Simulation summary

According to PBEsol, IrIn₂ (Fm3̄m) has a ΔE_f of -0.16 eV per atom. According to HSE06+D3(BJ), Hf₄ZrS₉Te (P3m1) (+1.5% uniaxial strain along [11-20]) has a mean density of states in a window of roughly ±0.4 eV centred on E_F of 0.150 states/eV per atom, a ΔE vs. the undeformed cell of 1.996 meV/atom and a uniaxial stress (tension positive) of 1.986 GPa. At the GW (G₀W₀@PBEsol) level, TiAs₂O₆Br₂ (P3̄) (remark: doubtful: the cells may differ in a second way, such as a distortion that only some of them made, so their differences needn't come from the stated change) shows a calculated energy band gap of 3.74 eV. When unstrained LuVO4 (I41/amd) is measured, the volume is 12.80 Å³/atom (298 K, diffraction). At the r2SCAN level, zircon-type lutetium orthovanadate (I4₁/amd) (+1% uniaxial strain along [110]) shows a volume per atom of 12.8 A^3/atom. According to r2SCAN, CaSnSb₂O₈ (Cmmm) (remark: without LO-TO splitting) has a highest Γ-point phonon frequency of 772 cm⁻¹. At the PET-OMat-S (machine-learned potential) level, Ga3AlN4 (P-43m) (+1.6% biaxial strain in the (001) plane) shows a directionally averaged lattice thermal conductivity κ_L at 300 K of 94.94 W m⁻¹ K⁻¹, a κ_L (⊥ c, 300 K) of 95.72 W m⁻¹ K⁻¹, a lattice thermal conductivity κ_L along c at 300 K of 93.38 W m⁻¹ K⁻¹ and an average κ_L at 300 K (isotopically pure) of 102.5 W m⁻¹ K⁻¹. According to PBEsol, InGaSTe (Pm) (-2% biaxial strain in the (001) plane) has a ΔE vs. the undeformed cell of 3.096 meV/atom and a mean biaxial stress (tension positive) of -0.995 GPa. At the SevenNet-0 (machine-learned potential) level, WPdNi4 (F-43m) shows a polycrystalline P-wave velocity of 5.134 km/s, a S-wave velocity of the polycrystalline material of 2.535 km/s and a Debye temperature from elastic wave velocities of 369.8 K. According to PBEsol, strontium nitride fluoride (R3̄m) has a lowest zone-centre optic mode frequency (negative when imaginary) of 107.1 cm⁻¹, an average ε_∞ of 4.757, a directionally averaged linear coefficient of thermal expansion (CTE) at 300 K of 21.30 10⁻⁶/K, an in-plane (⊥ c) coefficient of linear thermal expansion at 300 K of 17.30 10⁻⁶/K, an α_c at 300 K of 29.32 10⁻⁶/K and an average Grüneisen parameter at 300 K of 1.843. At the r2SCAN level, PbN3Cl (P21/m) shows a lowest zone-centre optic mode frequency (negative when imaginary) of 27.69 cm⁻¹, an average ε_∞ of 4.858 and a direction-averaged n(0) of 2.204. According to r2SCAN, SrCaLa4In2N2 (I4/mmm) (+1.2% uniaxial strain along [110]) has a volume per atom of 27.1 A^3/atom. According to SevenNet-l3i5 (machine-learned potential), NaScCdF₆ (P3) (remark: without LO-TO splitting) has a highest Γ-point phonon frequency of 446 cm⁻¹. According to PET-MAD-S 1.6 (machine-learned potential), strontium selenate (I4₁/a) (-2.25% biaxial strain in the (001) plane) has a ΔE vs. the undeformed cell of 7.286 meV/atom and a mean biaxial stress (tension positive) of -3.900 GPa. At the PET-OMat-S+D3(BJ) (machine-learned potential) level, MgVI₄ (R3̄m) (+2.4% uniaxial strain along [11-20]) (remark: without LO-TO splitting) shows a highest Γ-point phonon frequency of 282 cm⁻¹. According to r2SCAN, Cs₂MgBrClI₂ (Immm) has a lowest zone-centre optic mode frequency (negative when imaginary) of 32.66 cm⁻¹, an average ε_∞ of 3.021 and a direction-averaged n(0) of 1.738. According to PBEsol, WAl (Fd3̄m) has a volume per atom of 14.9 A^3/atom.